MgZrRhZn (F-43m) was studied in LDA, where its density of states within about 0.2 eV of the Fermi level equals 0.703 states/eV per atom, its mean Fermi velocity equals 4.135 10⁵ m/s, its shear modulus (Hill average) equals 43.90 GPa, its Young's modulus (Hill average) equals 118.8 GPa, its elastic constant C11 equals 169.8 GPa and its elastic constant C12 equals 117.4 GPa.
Within r²SCAN-L, Pt2Mo-type VNi2 (under biaxial strain of -0.8% in the (001) plane) is found to have a density of states within about 0.2 eV of the Fermi level of 0.840 states/eV per atom and a mean Fermi velocity of 3.524 10⁵ m/s.
Within mBEEF, Cr2Ni (Fmmm) is found to have a density of states within about 0.2 eV of the Fermi level of 0.795 states/eV per atom and a mean Fermi velocity of 3.699 10⁵ m/s.
Within PBEsol, cubic lanthanum ferrite is found to have a density of states within about 0.2 eV of the Fermi level of 0.489 states/eV per atom, a spin polarisation near the Fermi level of -65.07 % and a largest spin moment on one atom of 2.312 μB. When LaFeO3 (orthorhombic perovskite, Pnma) is measured, the ordered moment is 3.9 μB (for Fe).
Within BLYP, LaYGa2Ge2 (P-3m1) (remark: doubtful: the cell's symmetry or starting geometry may have kept it from a lower structure) is found to have a density of states within about 0.2 eV of the Fermi level of 0.315 states/eV per atom.
Within PBEsol, LuAuF6 (R-3) (at the lattice parameters of YAuF6) (remark: doubtful) is found to have a density of states within about 0.2 eV of the Fermi level of 0.757 states/eV per atom.
Within HSE06, ordered V3Ge0.5Sn0.5 (Pm-3) is found to have a density of states within about 0.2 eV of the Fermi level of 1.115 states/eV per atom.
Within MS1, MgZr3 (Pmm2) (remark: doubtful: the average over energy may be far from the value at the Fermi level itself, and can even change the other way) is found to have a density of states within about 0.2 eV of the Fermi level of 1.103 states/eV per atom.
Ta2WGe2Si4 (C222) was studied in LDA, where its density of states within about 0.2 eV of the Fermi level equals 0.237 states/eV per atom.
CaAu2Si2 (I4/mmm) was studied in r2SCAN, where its density of states within about 0.2 eV of the Fermi level equals 0.259 states/eV per atom.
Within optPBE-vdW, NiCu2 (I4/mmm) is found to have a density of states within about 0.2 eV of the Fermi level of 0.689 states/eV per atom and a mean Fermi velocity of 4.337 10⁵ m/s.
Within BEEF-vdW, HfZr2Pt3Sn3 (Amm2) (at the lattice parameters of HfZr2Pt3Zn3) is found to have a density of states within about 0.2 eV of the Fermi level of 0.714 states/eV per atom.
Within PBEsol, Ti2RuMoN4 (P-6m2) is found to have a density of states within about 0.2 eV of the Fermi level of 0.510 states/eV per atom.
Within MS1, InAl4N3As2 (I-4m2) is found to have a density of states within about 0.2 eV of the Fermi level of 0.077 states/eV per atom.
Within HISS, LiCu3 (Pmm2) is found to have a density of states within about 0.2 eV of the Fermi level of 0.212 states/eV per atom.
Within rev-vdW-DF2, Ti2MoB2 (P4/mbm) is found to have a density of states within about 0.2 eV of the Fermi level of 0.509 states/eV per atom.
SrMg2Zn2 (I4/mmm) was studied in HISS, where its density of states within about 0.2 eV of the Fermi level equals 0.485 states/eV per atom.
Hf3TaCN3 (Pmm2) was studied in r²SCAN-L (remark: doubtful: the k-mesh, or the interpolation on it, may be too coarse), where its density of states within about 0.2 eV of the Fermi level equals 0.297 states/eV per atom.
Within r2SCAN, Co4ZrTaSi4 (Cmmm) is found to have a density of states within about 0.2 eV of the Fermi level of 0.405 states/eV per atom.
Within HSE06, AgCu (I4_1/amd) is found to have a density of states within about 0.2 eV of the Fermi level of 0.225 states/eV per atom and a mean Fermi velocity of 14.99 10⁵ m/s.
Within HSE03+SOC, Ba2Ni2SnSbGe4 (Amm2) (on the lattice of Ba2Pt2SnSbGe4) is found to have a density of states within about 0.2 eV of the Fermi level of 0.338 states/eV per atom.
Within WC, manganese aluminum (P4/mmm) (at a pressure of 15 GPa) (remark: doubtful: the cells may differ in a second way, such as a distortion that only some of them made, so their differences needn't come from the stated change) is found to have a density of states within about 0.2 eV of the Fermi level of 1.032 states/eV per atom and a mean Fermi velocity of 2.817 10⁵ m/s.
Within HSE06, PtPd (P6_3/mmc) (at the lattice parameters of PtAu) is found to have a density of states within about 0.2 eV of the Fermi level of 1.361 states/eV per atom and a mean Fermi velocity of 3.803 10⁵ m/s.
NdNi4Ag (F-43m) was studied in PBEsol (remark: doubtful), where its density of states within about 0.2 eV of the Fermi level equals 1.810 states/eV per atom, its spin polarisation near the Fermi level equals 69.57 % and its largest spin moment on one atom equals 2.963 μB.
ordered W0.5Mo0.5Al (Pm) (at the lattice parameters of WMoNi2) was studied in LDA, where its density of states within about 0.2 eV of the Fermi level equals 0.450 states/eV per atom.
IrPdIn (C2/m) was studied in r2SCAN, where its density of states within about 0.2 eV of the Fermi level equals 0.702 states/eV per atom, its Drude plasma energy (mean over directions) equals 3.287 eV and its resistivity times mean free path, ρλ (mean over directions) equals 15.03 10⁻¹⁶ Ω m².
Within HSE06, ordered HfSi0.5Ge0.5 (Amm2) (at the lattice parameters of Ti2SiGe) is found to have a density of states within about 0.2 eV of the Fermi level of 0.176 states/eV per atom.
Within GAM, hafnium digermanide (Fddd) is found to have a density of states within about 0.2 eV of the Fermi level of 0.323 states/eV per atom.
Within HSE06, InB3As2SbP (Pm) is found to have a density of states within about 0.2 eV of the Fermi level of 0.163 states/eV per atom.
Within PBEsol, MgTaRh2 (P4/mmm) is found to have a density of states within about 0.2 eV of the Fermi level of 0.737 states/eV per atom, a mean Fermi velocity of 3.829 10⁵ m/s, a shear modulus (Hill average) of 56.26 GPa, a Young's modulus (Hill average) of 148.4 GPa, an elastic constant C11 of 191.1 GPa and an elastic constant C12 of 100.0 GPa.
Within LDA, NbVRu2 (P4/mmm) is found to have a density of states within about 0.2 eV of the Fermi level of 1.529 states/eV per atom and a mean Fermi velocity of 3.345 10⁵ m/s.
Within TPSS, CoRh2Pt (I-4m2) (at the lattice parameters of RuRh2Pt) is found to have a density of states within about 0.2 eV of the Fermi level of 1.411 states/eV per atom, a mean Fermi velocity of 2.957 10⁵ m/s, a spin polarisation near the Fermi level of -17.07 % and a largest spin moment on one atom of 1.948 μB.